Simulation summary

compound; symmetry; case; method; remark; result; experiment
BaMnSO; P2₁/m; -; HSE06 hybrid DFT; -; theoretical band gap 3.15 eV; -
BaZnGe; P63/mmc; -; r2SCAN meta-GGA; doubtful; "resistivity from phonons at 300 K (in the basal plane) 53.90 μΩ cm; resistivity from phonons at 300 K (along c) 166.0 μΩ cm; electron-phonon coupling constant λ 0.193; electrons' mean free path at 300 K 10.79 nm"; -
BeZnSe₂; P-4m2; -; HSE06 hybrid DFT; doubtful: it includes the strain energy of another functional's geometry; energy of mixing from ZnSe and BeSe in the F-43m structure 31.73 meV/atom; -
MgCd₅Se₂Te₄; P3m1; -; DFT (PBEsol); without LO-TO splitting; highest zone-center phonon frequency 269 cm⁻¹; -
BAl₃P₂Sb₂; Cm; -; HSEsol+SOC; doubtful; theoretical band gap 0.23 eV; -
Al₇N₂P₄As; R3m; -; PET-OMat-S (machine-learned potential); -; bulk modulus 90 GPa; -
Ti4Ni4In2SbP; I-4; -; PET-OMat-S+D3(BJ) (machine-learned potential); -; volume 16.0 Å³ per atom; -
Pb₂Ge₃C; Cm; on the lattice of Sn2Ge3C; PET-OMAD-S (machine-learned potential); -; lowest optical phonon at the zone centre (negative if imaginary) 30.85 cm⁻¹; -
Mg₂CdZnTe₄; I-42m; -; PET-OMAD-S+D3(BJ) (machine-learned potential); -; "lowest optical phonon at the zone centre (negative if imaginary) 38.52 cm⁻¹; mean lattice thermal conductivity at 300 K 4.359 W/(m K); lattice thermal conductivity across the c axis at 300 K 4.635 W/(m K); lattice thermal conductivity along the c axis at 300 K 3.806 W/(m K); mean lattice thermal conductivity at 300 K with a single isotope of each element 4.437 W/(m K)"; -
silver zinc tin sulfide (Ag₂ZnSnS₄); Pc; +0.75% biaxial strain in the (001) plane; PET-MAD-S 1.6 (machine-learned potential); without LO-TO splitting; highest zone-center phonon frequency 333 cm⁻¹; -
Sn₂SiC; P3m1; -1% uniaxial strain along [0001]; DFT (PBEsol); -; "density of states within about 0.2 eV of the Fermi level 0.193 states/eV per atom; energy relative to the unstrained cell 1.080 meV/atom; uniaxial stress, positive in tension -1.669 GPa"; -
B₂NP; P-4m2; -; DFT (PBEsol); -; "elastic constant C13 125.7 GPa; elastic constant C33 477.3 GPa; elastic constant C44 237.3 GPa; Poisson's ratio (Hill average) 0.157; Vickers hardness (empirical estimate) 31.86 GPa; longitudinal speed of sound in a polycrystal 12.64 km/s"; -
TiMo₃B₄; Pmm2; -; HSE06 hybrid DFT; without LO-TO splitting; highest zone-center phonon frequency 697 cm⁻¹; -
ordered chalcopyrite zinc tin phosphide; -; +1% biaxial strain in the (001) plane; PET-OMat-S+D3(BJ) (machine-learned potential); -; "mean lattice thermal conductivity at 300 K 37.42 W/(m K); lattice thermal conductivity across the c axis at 300 K 37.23 W/(m K); lattice thermal conductivity along the c axis at 300 K 37.79 W/(m K); mean lattice thermal conductivity at 300 K with a single isotope of each element 42.92 W/(m K)"; unstrained ZnSnP2 (I-42d): thermal conductivity 4.2 W/(m K) (polycrystal, 300 K, flash thermal diffusivity)
Lu₂ZrRh; P4/mmm; -; r2SCAN meta-GGA; -; formation energy -0.45 eV per atom; -
Ba₂Ca₄P₂SbAs; I4mm; -; r²SCAN-L; -; formation energy -1.19 eV per atom; -